{"formula": "SnMg₂SiO₆", "sg": "R3", "xc": "RPBE", "remark": "doubtful", "orientationally averaged effective hole mass (harmonic average) [m₀]": 2.148}
{"formula": "10H-ZnS", "sg": "P63mc", "case": "-0.8% biaxial strain in the (10-10) plane", "xc": "HSE06@PBE", "calculated direct band gap [eV]": 3.442, "lab value": "unstrained ZnS (β, F-43m): band gap 3.6 eV (0 K)"}
{"formula": "MnP-type platinum silicide", "case": "under uniaxial strain of +1% in the [100] direction", "xc": "PBEsol", "volume [A^3/atom]": 15, "lab value": "unstrained PtSi (Pnma): volume 14.95 Å³/atom (diffraction)"}
{"formula": "Ga₂In₂P₃Sb", "sg": "Cmm2", "case": "Ima2 configuration", "xc": "PBE", "remark": "doubtful: it includes the strain energy of another functional's geometry", "E − E(Amm2 ordering) [meV per atom]": -2.409}
{"formula": "Sn₂Ni₂Cu₃Ag", "sg": "R3m", "xc": "PET-OMat-S (machine-learned potential)", "shear modulus (VRH average) [GPa]": 18.30, "E_Hill [GPa]": 52.24, "elastic modulus C11 [GPa]": 175.1, "elastic modulus C12 [GPa]": 103.8, "elastic modulus C13 [GPa]": 84.34, "elastic modulus C33 [GPa]": 185.2}
{"formula": "MnHoCsSe₃", "sg": "Cmcm", "xc": "PBE", "cell parameter a [angstrom]": 4.201, "lattice parameter b [angstrom]": 16.25, "cell length c [angstrom]": 11.04}
{"formula": "TiZrBa₂O₆", "sg": "Amm2", "case": "ε_biax = +3% in the (001) plane", "xc": "HSE06", "calculated energy band gap [eV]": 4.1, "lab value": "unstrained TiZrBa2O6 (alloy, Pm-3m): band gap 3.3 eV (diffuse reflectance)"}
{"formula": "CuMgPCl", "sg": "Pmm2", "case": "pressurized to 3 GPa", "xc": "PET-OMAD-S (machine-learned potential)", "volume [A^3/atom]": 20}